Ni₇Si [Fm3̄m, no. 225] by r²SCAN => lattice constant a 6.950 Å
Ru2Co [P-3m1], (0001) surface, 12.6 Å film by optB88-vdW => net moment 0.27 μB/atom
CdThNAs [R3̄m, no. 166] by HSE06 => calculated widest gap near the Fermi level 1.111 eV, calculated gap between filled and empty levels 1.111 eV
VOF2 [Imm2], sheet, 3 layers by r2SCAN+D3(BJ) => electron affinity 6.13 eV
ScYRb₂S₄ [P3̄m1, no. 164], (112̄0) surface, t_film = 3.9 Å by BEEF-vdW (remark: doubtful: it includes the strain energy of another functional's geometry) => surface energy 0.38 J/m2
Sn₆Ni₄Y [I4̄2m, no. 121], (0 0 1) surface, t_film = 13.9 Å by r2SCAN+rVV10 => work function 4.57 eV
PtEr [Pnma, no. 62] by r²SCAN => density of states within about 0.2 eV of the Fermi level 1.563 states/eV per atom, spin polarisation near the Fermi level -67.10 %, largest spin moment on one atom 2.835 μB; vs expt.: ordered moment = 8.1 μB (polycrystal, for Er, 4.2 K, neutron diffraction)
Rh₅Nb [Cmmm, no. 65], (1 0 0) surface, t_film = 7.7 Å by LDA => work function 4.83 eV
MgGa2 [P63/mmc], (0001) surface, 13.6 Å film by PET-OMAD-S (machine-learned potential) => surface energy 1.33 J/m2
GaInAs₂ [R3̄m, no. 166] by r2SCAN+SOC => density of states within about 0.2 eV of the Fermi level 0.520 states/eV per atom, mean Fermi velocity 7.513 10⁵ m/s
Y₄AsSe₃ [Cmmm, no. 65], neutral point defect Seᵢ, 32-atom host supercell by BEEF-vdW => density of states within about 0.4 eV of the Fermi level 0.383 states/eV per atom
La₂C₂N₄ClF [Pm, no. 6] by r²SCAN (remark: doubtful: the cell and its end members may not have kept one structure) => energy of mixing from LaCN2F and LaCN2Cl in the P21/m structure 44.19 meV/atom
AlGa₄In [C2/m, no. 12], (1 0 0) surface, t_film = 13.5 Å by mBEEF (remark: doubtful: it includes the strain energy of another functional's geometry) => surface energy 0.48 J/m2
PbSr₄O₆ [R3̄c, no. 167] by LDA => calculated band gap 2.32 eV
Sc5SbTe4 [I4/m], Br substituting for Te, 1 in 12 by r²SCAN => substitution energy 0.61 eV
TiS2 [I41/amd], Ag substituting for Ti, 1 in 8 by PBEsol+DMFT => largest lasting moment of a d shell in the paramagnet 0.066 μB, largest instantaneous moment of a d shell 1.413 μB
PbFrCO₃F [P6̄m2, no. 187], (112̄0) surface, t_film = 10.8 Å by HSE06 (remark: doubtful: the cells may differ in a second way, such as a distortion that only some of them made, so their differences needn't come from the stated change) => surface energy 0.11 J/m2
CdPbSrO₂Cl₂ [Cm, no. 8], point defect Se_Cl (next to 2 Cd and 2 Sr), on 1 of 8 sublattice sites by PBEsol => net spin moment of the cell 0.966 μB, largest spin moment on one atom 0.285 μB
PbZr₂C MAX phase, (112̄0) surface, t_film = 5.1 Å by vdW-DF => calculated band gap 0.00 eV
TiTa2Ge3Si3 [C2], (001) surface, 6.7 Å film by LDA => work function 4.57 eV
Tl₅Nb₂S₄Cl₉ [Immm, no. 71], point defect Cd_Tl (6-fold site), on 1 of 10 sublattice sites by DD-r2SCANH (remark: doubtful) => net spin moment of the cell 1 μB
HfSi2 [C2/c] by r²SCAN => density of states within about 0.4 eV of the Fermi level 0.241 states/eV per atom
Sn₈GeSi₇ [P4̄, no. 81], point defect Ga_Sn (site 2 of 4), on 1 of 16 sublattice sites by r²SCAN => lattice constant a 5.968 Å, lattice constant c 12.03 Å, mean distance from the doped site to its 4 nearest neighbours 2.561 Å, change in volume per atom -1.335 %
Sn₂TeSe₆, 2D slab by HSE06 => lattice constant a 3.861 Å, lattice constant b 20.02 Å, height between the outermost atoms 3.245 Å
spinel In₂MgSe₄, neutral point defect V_Se, 28-atom supercell, elemental reference states by MACE-MPA-0 (machine-learned potential) => defect formation energy 2.08 eV
Sn₂Pb₈Se₅Te₅ [P1, no. 1], point defect Cl_Se (site 3 of 5), on 1 of 10 sublattice sites by PBEsol => lattice constant a 4.458 Å, lattice constant b 7.621 Å, lattice constant c 18.11 Å, mean distance from the doped site to its 6 nearest neighbours 3.157 Å, change in volume per atom 0.290 %
Nb₄Ta₂CN₅ [P6̄m2, no. 187], point defect P_N (site 1 of 3), on 1 of 20 sublattice sites by r²SCAN => lattice constant a 2.984 Å, lattice constant c 17.36 Å, mean distance from the doped site to its 6 nearest neighbours 2.355 Å, change in volume per atom 2.047 %
Rh₅W [Amm2, no. 38] by PBEsol => density of states within about 0.4 eV of the Fermi level 1.027 states/eV per atom
Mo₃VNb [Cmcm, no. 63], (0 0 1) surface, t_film = 4.4 Å by r²SCAN => calculated band gap 0.00 eV
RbTlIn2I4 [P2/m], neutral I vacancy (next to 3 In, 1 Rb and 2 Tl), 32-atom cell by LDA => net spin moment of the cell 1 μB, largest spin moment on one atom 0.263 μB
In3Cu2Co2Sb3 [P3m1], (11-20) surface, 6.2 Å film by LDA => density of states within about 0.2 eV of the Fermi level 0.500 states/eV per atom
Zn₅MgSTe₃Se₂ [Pm, no. 6] by HSE06 => energy of formation -0.79 eV/atom